{"formula": "Au7GeTcSb7F48", "sg": "P1, no. 1", "xc": "r2SCAN+rVV10", "bulk modulus B_0 [GPa]": 23}
{"formula": "NiIr3", "sg": "I4/mmm, no. 139", "xc": "DFT-r2SCAN", "bulk modulus B_0 [GPa]": 330}
{"formula": "Sr2Ti6O13", "sg": "C2/m", "xc": "r2SCAN+U+rVV10", "bulk modulus B_0 [GPa]": 138}
{"formula": "Ga6AlTcSi8O28", "sg": "P1", "xc": "DFT-r2SCAN", "bulk modulus B_0 [GPa]": 127}
{"formula": "TaZnAl2", "sg": "P4/mmm, no. 123", "xc": "DFT-r2SCAN", "bulk modulus B_0 [GPa]": 131}
{"formula": "Al3VO6", "sg": "R3, no. 146", "xc": "r2SCAN+U", "bulk modulus B_0 [GPa]": 246}
{"formula": "O3-LiCrO2", "xc": "DFT-r2SCAN", "bulk modulus B_0 [GPa]": 138, "measured": "bulk modulus 161 GPa (powder, 300 K, synchrotron X-ray diffraction in a diamond anvil cell with neon)"}
{"formula": "BiGaS3", "sg": "Pm, no. 6", "xc": "r2SCAN+rVV10", "bulk modulus B_0 [GPa]": 34}
{"formula": "Pd2AuIn", "sg": "I4/mmm, no. 139", "xc": "DFT-r2SCAN", "bulk modulus B_0 [GPa]": 154}
{"formula": "Zr2Ti3Si4", "sg": "P41212", "xc": "DFT-r2SCAN", "bulk modulus B_0 [GPa]": 153}
{"formula": "Hf3Ga2B4", "sg": "P-6m2, no. 187", "xc": "DFT-r2SCAN", "bulk modulus B_0 [GPa]": 166}
{"formula": "Mg2Pt3O8", "sg": "R-3m", "xc": "DFT-r2SCAN", "bulk modulus B_0 [GPa]": 145}
{"formula": "Mg6Hf13N19", "sg": "R-3, no. 148", "xc": "DFT-r2SCAN", "bulk modulus B_0 [GPa]": 234}
{"formula": "Ti2V3CrB2C4", "sg": "Amm2, no. 38", "xc": "DFT-r2SCAN", "bulk modulus B_0 [GPa]": 259}
{"formula": "fischesserite (Ag3AuSe2)", "xc": "r2SCAN+rVV10", "bulk modulus B_0 [GPa]": 64}
{"formula": "AlB3C3", "sg": "P6_322, no. 182", "xc": "DFT-r2SCAN", "bulk modulus B_0 [GPa]": 189}